TaVO₅ [P2₁/m], -3% uniaxial deformation along [100], cell otherwise fixed / r2SCAN / mean distance to the nearest neighbour: 1.806 Å / shortest distance from Ta to its first shell of neighbours: 1.898 Å / longest distance from Ta to its first shell of neighbours: 2.233 Å
SrAg₄PSb [R3m], -2% isotropic strain within the (0001) plane / PET-OMat-S (machine-learned potential) / volume: 21.6 Å³/atom
ordered Cd₀.₇₅Hg₀.₂₅S₀.₇₅Se₀.₂₅ [Pm], uniaxial [001] strain of +1.5% / PBEsol / volume: 25.9 Å³/atom
MgZn₂Te₃ [P3m1] / HSE06@PBE / theoretical band gap: 1.97 eV
GeSc₂Te₄ [Cccm] / PBE (remark: doubtful: the gap is so narrow that the bands may be inverted) / hole mass (harmonic mean over directions): 0.279 m_e
VCo3N [Pm-3m] / PBE / density of states within about 0.2 eV of the Fermi level: 1.083 states/eV per atom / spin polarisation near the Fermi level: 37.81 % / largest spin moment on one atom: 1.205 μB
AuAg₂Sn₃ [Cmmm] / PBE / theoretical band gap: 0.00 eV
Ba₃Cd₂As₄ [C2/m] / PBE / volume: 30.7 Å³/atom; vs experiment: volume 29.56 Å³/atom (296 K, diffraction)
NbW₃Si₈ [Cmmm], uniaxial [010] strain of +2% / LDA / density of states within about 0.4 eV of the Fermi level: 0.246 states/eV per atom
rock-salt LuS / PBEsol / formation energy: -2.01 eV/atom; vs experiment: formation enthalpy -416.6 kJ/mol, or -2.159 eV/atom (powder, 298 K, Knudsen effusion mass spectrometry with Gibbs-Duhem integration)
TiSiC₂ [R3m] / PBE (remark: doubtful) / mean electron effective mass: 0.81 m_e
ordered LiGa₀.₅Al₀.₅O₂ [C2/m], +1% isotropic strain within the (001) plane / PBE / volume: 8.9 Å³/atom
ordered Ga₀.₅Al₀.₅Se₀.₅S₀.₅ [P3m1], +1.2% isotropic strain within the (0001) plane / PBE+D3(BJ) / energy relative to the unstrained cell: 2.322 meV/atom / mean in-plane stress, positive in tension: 1.409 GPa
Ti₂Pd₃ [Cmcm], +1.2% [010]/[001] shear strain / PBE / density of states within about 0.2 eV of the Fermi level: 0.819 states/eV per atom
ordered NbAs₀.₂₅P₀.₇₅ [Pmm2] / rSCAN / density of states within about 0.4 eV of the Fermi level: 0.223 states/eV per atom
ordered In₀.₂₅Sc₀.₇₅N [Pmm2], +3% isotropic strain within the (001) plane / r2SCAN / theoretical band gap: 1.76 eV
CoPtCuNi [P4mm] / PBE / Drude plasma energy (along c): 4.965 eV / resistivity times mean free path, ρλ (mean over directions): 7.609 10⁻¹⁶ Ω m² / resistivity times mean free path, ρλ (in the basal plane): 6.682 10⁻¹⁶ Ω m² / resistivity times mean free path, ρλ (along c): 10.53 10⁻¹⁶ Ω m²
ZrRuN₂ [R-3m], +2.4% [0001]/[1-100] shear strain / r2SCAN (remark: without LO-TO splitting) / highest zone-center phonon frequency: 620 cm-1
CsReS4 [I41/amd] / MACE-MPA-0+D3(BJ) (machine-learned potential) / lowest optical phonon at the zone centre (negative if imaginary): -36.63 cm⁻¹
gray tin (Sn) / LDA / bulk modulus: 45 GPa; vs experiment: bulk modulus 43 GPa (diamond cubic (alpha))
TaSiC₂ [P3m1] / PBEsol / density of states within about 0.2 eV of the Fermi level: 0.487 states/eV per atom / mean Fermi velocity: 3.334 10⁵ m/s
Fe2Ge2O7 [C2/m] / PBE+U / largest spin moment on one atom: 4.300 μB
CoFe2Pt [P4/mmm] / SevenNet-l3i5 (machine-learned potential) (remark: not the ground state) / volume: 12.5 Å³/atom
ordered Ge₀.₇₅Si₀.₂₅ [P3m1], +0.75% isotropic strain within the (0001) plane / r2SCAN / lattice constant a: 3.985 Å / lattice constant c: 12.96 Å / density: 4.581 g/cm³ / mean distance to the nearest neighbour: 2.421 Å / shortest distance from Si to its first shell of neighbours: 2.393 Å / longest distance from Si to its first shell of neighbours: 2.428 Å
Zn₂AsI [P-6m2], at a pressure of 0.5 GPa / PET-MAD-S 1.6 (machine-learned potential) / volume: 22.4 Å³/atom
ZrGe3O8 [Cmmm] / PBEsol / theoretical band gap: 1.85 eV
ordered Ga₀.₆Al₀.₄As₀.₄Sb₀.₆ [Imm2] / PBEsol / volume: 26.4 Å³/atom
Li8CoO6 [P63cm], +2% uniaxial strain along [0001] / PBE / lattice constant a: 5.461 Å / lattice constant c: 11.12 Å / density: 2.434 g/cm³ / mean distance to the nearest neighbour: 1.903 Å / shortest distance from O to its first shell of neighbours: 1.747 Å / longest distance from O to its first shell of neighbours: 2.144 Å
Co2GeSi [P21], -2.4% biaxial strain in the (100) plane, other dimensions held / PET-OMAD-S (machine-learned potential) / energy relative to the unstrained cell: 20.24 meV/atom / mean in-plane stress, positive in tension: -12.97 GPa
tetragonal perovskite PbTiO₃ / mBJ / theoretical band gap: 2.66 eV
ZnSiN₂ [P3m1] / MACE-MPA-0 (machine-learned potential) / elastic constant C44: 63.25 GPa / highest zone-centre vibration of the computed cell: 962.9 cm⁻¹ / Poisson's ratio (Hill average): 0.276 / longitudinal speed of sound in a polycrystal: 7.784 km/s / transverse speed of sound in a polycrystal: 4.332 km/s / elastic Debye temperature: 648.6 K
W3MoGe3Si5 [P4mm] / PET-OMAD-S (machine-learned potential) (remark: without LO-TO splitting) / highest zone-center phonon frequency: 423 cm-1